Computed values

Within DFT-PBEsol, InAlN2 (space group P-4m2, No. 115) is found to have a K_0 of 166 GPa. InGaAlAs3 (space group P3m1, No. 156) was studied in r2SCAN+D3(BJ), where its K_0 equals 71 GPa. Within DFT-PBEsol, rock-salt stannous sulfide is found to have a K_0 of 61 GPa. When SnS (alpha) is measured, the bulk modulus is 36.6 GPa. Within AM05, Sn (elemental tin) (space group Fm-3m, No. 225) is found to have a K_0 of 56 GPa. As measured, Sn (I41/amd) has a bulk modulus of 52 GPa. ZrO2 (zirconium(IV) oxide) (space group P4_2/nmc, No. 137) was studied in DFT-PBE, where its K_0 equals 165 GPa. When ZrO2 (ZrO2 type, 7-coordinated, P21/c) is measured, the bulk modulus is 210 GPa. Within optB88-vdW, 2H-tungsten(IV) sulfide (space group P6_3/mmc, No. 194) is found to have a K_0 of 60 GPa. When it is measured, the bulk modulus is 61 GPa. BaCaSb4 (space group Pm, No. 6) was studied in PET-OMAD-S (machine-learned potential), where its K_0 equals 36 GPa. Within optB88-vdW, simple cubic germanium (remark: doubtful: the k-mesh, or the interpolation on it, may be too coarse) is found to have a K_0 of 59 GPa. As measured, Ge (diamond, Fd-3m) has a bulk modulus of 75 GPa (single crystal, adiabatic). fcc zirconium was studied in DFT-PBEsol, where its K_0 equals 96 GPa. In the lab, Zr (P63/mmc) shows a bulk modulus of 94.9 GPa (298 K). TaAl (space group R-3m) was studied in DFT-PBE, where its K_0 equals 150 GPa. Within DFT-PBE, ZnHgSeTe (space group Pmm2, No. 25) (on the lattice of CdHgSeTe) is found to have a K_0 of 24 GPa. rock-salt germanium(II) selenide (space group Fm-3m, No. 225) was studied in DFT-PBE, where its K_0 equals 57 GPa. Experiment gives GeSe (Pnma) a bulk modulus of 37.9 GPa.